Mn3Fe3PtCo in P4mm, ε_biax = -0.75% in the (001) plane by GGA-PBEsol (remark: doubtful) → lattice constant a 3.507 Å, lattice constant c 7.134 Å, density 11.10 g/cm³, mean distance to the nearest neighbour 2.434 Å, shortest distance from Fe to its first shell of neighbours 2.438 Å, longest distance from Fe to its first shell of neighbours 2.593 Å
ordered Hf0.125Zr0.875 in Immm, ε_biax = +2.4% in the (100) plane by r2SCAN meta-GGA → lattice constant a 3.104 Å, lattice constant b 10.16 Å, lattice constant c 12.15 Å, density 7.083 g/cm³, mean distance to the nearest neighbour 3.016 Å, shortest distance from Zr to its first shell of neighbours 2.987 Å
LaGdNi4Ga2 in P-6m2 by GGA-PBEsol → lattice constant a 4.131 Å, lattice constant c 9.151 Å, density 8.233 g/cm³, mean distance to the nearest neighbour 2.513 Å, shortest distance from Gd to its first shell of neighbours 2.694 Å, longest distance from Gd to its first shell of neighbours 3.236 Å
C4H4Cl2 in P-1, external pressure of 1.5 GPa by HSE06+D3 → lattice constant a 3.950 Å, lattice constant b 5.336 Å, lattice constant c 11.65 Å, density 1.677 g/cm³, mean distance to the nearest neighbour 1.207 Å, shortest distance from H to its first shell of neighbours 1.080 Å
AgTiSnS4 in Imma, uniaxial strain ε = -2% along [001] by r2SCAN meta-GGA → lattice constant a 7.303 Å, lattice constant b 7.726 Å, lattice constant c 10.54 Å, density 4.497 g/cm³, mean distance to the nearest neighbour 2.475 Å, shortest distance from Ag to its first shell of neighbours 2.485 Å
Pb5SnSTeSe4 in Cm by GGA-PBEsol → lattice constant a 18.78 Å, lattice constant b 4.313 Å, lattice constant c 8.623 Å, density 7.965 g/cm³, mean distance to the nearest neighbour 2.984 Å, β of the conventional cell 103.3 °
TiNb4 in I4/m, external pressure of 1.5 GPa by r2SCAN meta-GGA → lattice constant a 7.321 Å, lattice constant c 3.291 Å, density 7.900 g/cm³, mean distance to the nearest neighbour 2.801 Å, shortest distance from Ti to its first shell of neighbours 2.879 Å, longest distance from Ti to its first shell of neighbours 3.291 Å
Mg5Zn in Amm2, +3% biaxial strain in the (100) plane by r2SCAN meta-GGA → lattice constant a 4.889 Å, lattice constant b 3.265 Å, lattice constant c 16.34 Å, density 2.380 g/cm³, mean distance to the nearest neighbour 3.051 Å, shortest distance from Mg to its first shell of neighbours 3.026 Å
CaIn2 in P63/mmc by r2SCAN meta-GGA → lattice constant a 4.904 Å, lattice constant c 7.811 Å, density 5.506 g/cm³, mean distance to the nearest neighbour 3.035 Å, shortest distance from Ca to its first shell of neighbours 3.235 Å, longest distance from Ca to its first shell of neighbours 3.906 Å; vs experimental value: a = 4.895, c = 7.75 Å (CaIn2 type)
C5FeO5 in C2/c, ε_biax = +2.4% in the (100) plane by HSE06+D3 → lattice constant a 11.61 Å, lattice constant b 6.906 Å, lattice constant c 9.529 Å, density 1.798 g/cm³, mean distance to the nearest neighbour 1.203 Å, shortest distance from C to its first shell of neighbours 1.141 Å; vs experimental value: C5FeO5 (C2/c): a = 11.71, b = 6.8, c = 9.28 Å (X-ray diffraction, on the paper's own axes)
MnSnSb2O8 in Cmmm by r2SCAN meta-GGA (remark: not the ground state) → lattice constant a 6.580 Å, lattice constant b 6.855 Å, lattice constant c 6.319 Å, density 6.352 g/cm³, mean distance to the nearest neighbour 2.003 Å
ruthenia in C2/m by r2SCAN meta-GGA → lattice constant a 13.95 Å, lattice constant b 3.099 Å, lattice constant c 4.648 Å, density 6.611 g/cm³, mean distance to the nearest neighbour 1.938 Å, β of the conventional cell 93.81 °; vs experimental value: RuO2 (P42/mnm): density = 7.05 g/cm³
Zr3O in R-3c, ε_biax = +2% in the (11-20) plane by r2SCAN meta-GGA → lattice constant a 5.714 Å, lattice constant c 15.89 Å, density 6.558 g/cm³, mean distance to the nearest neighbour 2.274 Å, shortest distance from Zr to its first shell of neighbours 2.257 Å, longest distance from Zr to its first shell of neighbours 2.324 Å; vs experimental value: unstrained Zr3O (R-3c): a = 5.63, c = 15.592 Å (diffraction)
CrV2MoN4 in P-3m1, -1% biaxial strain in the (0001) plane by r2SCAN meta-GGA → lattice constant a 2.728 Å, lattice constant c 10.74 Å, density 7.341 g/cm³, mean distance to the nearest neighbour 2.053 Å, shortest distance from V to its first shell of neighbours 2.038 Å, longest distance from V to its first shell of neighbours 2.039 Å
Hf2MnCo3 in R-3m, -0.5% biaxial strain in the (0001) plane by GGA-PBEsol → lattice constant a 4.853 Å, lattice constant c 11.55 Å, density 12.45 g/cm³, mean distance to the nearest neighbour 2.512 Å, shortest distance from Hf to its first shell of neighbours 2.775 Å, longest distance from Hf to its first shell of neighbours 2.955 Å
V3FeAl2C2 in P3m1, -1% biaxial strain in the (0001) plane by r2SCAN meta-GGA → lattice constant a 2.861 Å, lattice constant c 12.89 Å, density 5.210 g/cm³, mean distance to the nearest neighbour 2.153 Å, shortest distance from C to its first shell of neighbours 1.957 Å, longest distance from C to its first shell of neighbours 2.007 Å
SnTaMoS6 in P3m1 by r²SCAN+rVV10 → lattice constant a 3.436 Å, lattice constant c 17.68 Å, density 5.399 g/cm³, mean distance to the nearest neighbour 2.483 Å, shortest distance from S to its first shell of neighbours 2.452 Å, longest distance from S to its first shell of neighbours 2.515 Å
FeB-type manganese monoboride, ε_biax = +0.75% in the (010) plane by r2SCAN meta-GGA → lattice constant a 5.529 Å, lattice constant b 2.944 Å, lattice constant c 4.140 Å, density 6.481 g/cm³, mean distance to the nearest neighbour 1.979 Å, shortest distance from B to its first shell of neighbours 1.797 Å; vs experimental value: MnB (Pnma): a = 5.563, b = 2.977, c = 4.147 Å (300 K, diffraction, on the paper's own axes); unstrained MnB (Pnma): density = 6.12 g/cm³ (288 K)
potassium chloroaurate in P21/c by r2SCAN meta-GGA → lattice constant a 8.735 Å, lattice constant b 6.394 Å, lattice constant c 12.23 Å, density 3.697 g/cm³, mean distance to the nearest neighbour 2.448 Å, β of the conventional cell 96.20 °; vs experimental value: a = 8.619, b = 6.35, c = 12.169 Å (178 K, X-ray diffraction, on the paper's own axes), density = 3.75 g/cm³ (monoclinic)
ordered GeSe0.5Te0.5 in P21/m by rev-vdW-DF2 → lattice constant a 4.214 Å, lattice constant b 4.100 Å, lattice constant c 11.72 Å, density 5.771 g/cm³, mean distance to the nearest neighbour 2.748 Å, β of the conventional cell 91.17 °
V5Se4 in I4/m, external pressure of 8 GPa by r2SCAN meta-GGA → lattice constant a 9.106 Å, lattice constant c 3.260 Å, density 7.010 g/cm³, mean distance to the nearest neighbour 2.434 Å, shortest distance from Se to its first shell of neighbours 2.412 Å, longest distance from Se to its first shell of neighbours 2.615 Å
γ-MoNi3, ε_biax = -1.2% in the (010) plane by r2SCAN meta-GGA → lattice constant a 4.148 Å, lattice constant b 5.026 Å, lattice constant c 4.366 Å, density 9.928 g/cm³, mean distance to the nearest neighbour 2.491 Å, shortest distance from Ni to its first shell of neighbours 2.486 Å; vs experimental value: MoNi3 (oP8, Pmmn): a = 5.06 Å (on the paper's own axes)
Ti2SnN in P63/mmc by r2SCAN meta-GGA → lattice constant a 3.157 Å, lattice constant c 13.43 Å, density 6.542 g/cm³, mean distance to the nearest neighbour 2.315 Å
Ru6CuRhAl16 in C2/m by r2SCAN meta-GGA → lattice constant a 9.907 Å, lattice constant b 8.408 Å, lattice constant c 8.864 Å, density 6.054 g/cm³, mean distance to the nearest neighbour 2.571 Å, β of the conventional cell 116.5 °
InCuTiCl6 in P312, +1.5% biaxial strain in the (0001) plane by HSE06 hybrid DFT → lattice constant a 6.547 Å, lattice constant c 6.737 Å, density 2.914 g/cm³, mean distance to the nearest neighbour 2.468 Å, shortest distance from Cu to its first shell of neighbours 2.570 Å, longest distance from Cu to its first shell of neighbours 2.570 Å
InGa2Te3 in C2/m by r²SCAN+D3(BJ) → lattice constant a 17.92 Å, lattice constant b 4.156 Å, lattice constant c 10.81 Å, density 5.468 g/cm³, mean distance to the nearest neighbour 2.608 Å, β of the conventional cell 106.0 °
thallous nitrite in P3121, ε_biax = +2.4% in the (0001) plane by HSE06 hybrid DFT → lattice constant a 5.822 Å, lattice constant c 7.359 Å, density 5.774 g/cm³, mean distance to the nearest neighbour 1.671 Å, shortest distance from Tl to its first shell of neighbours 2.927 Å, longest distance from Tl to its first shell of neighbours 3.375 Å; vs experimental value: unstrained TlNO2 (CsCl type, Pm-3m): density = 5.7 g/cm³ (single crystal, displacement in xylene); unstrained TlNO2 (P3121): a = 5.549, c = 7.323 Å (neutron powder diffraction)
W3GaC2 in P63/mmc by r2SCAN meta-GGA → lattice constant a 3.065 Å, lattice constant c 18.28 Å, density 14.41 g/cm³, mean distance to the nearest neighbour 2.232 Å, shortest distance from C to its first shell of neighbours 2.108 Å, longest distance from C to its first shell of neighbours 2.191 Å
Zr3S4Te2 in P3m1, external pressure of 1.5 GPa by r²SCAN+D3(BJ) → lattice constant a 3.732 Å, lattice constant c 18.09 Å, density 4.999 g/cm³, mean distance to the nearest neighbour 2.626 Å, shortest distance from S to its first shell of neighbours 2.529 Å, longest distance from S to its first shell of neighbours 2.578 Å
CrSnS2 in R-3m, spin-parallel state by GGA-PBEsol → lattice constant a 3.403 Å, lattice constant c 24.17 Å, density 4.825 g/cm³, mean distance to the nearest neighbour 2.446 Å
LaScAl2O6 in P-3m1, +0.5% uniaxial strain along [11-20] by r2SCAN meta-GGA → lattice constant a 3.449 Å, lattice constant c 11.48 Å, density 4.674 g/cm³, mean distance to the nearest neighbour 1.929 Å, shortest distance from Sc to its first shell of neighbours 2.180 Å, longest distance from Sc to its first shell of neighbours 2.189 Å
Ti3TaSe8 in P-3m1 by rev-vdW-DF2 → lattice constant a 3.509 Å, lattice constant c 24.26 Å, density 6.139 g/cm³, mean distance to the nearest neighbour 2.567 Å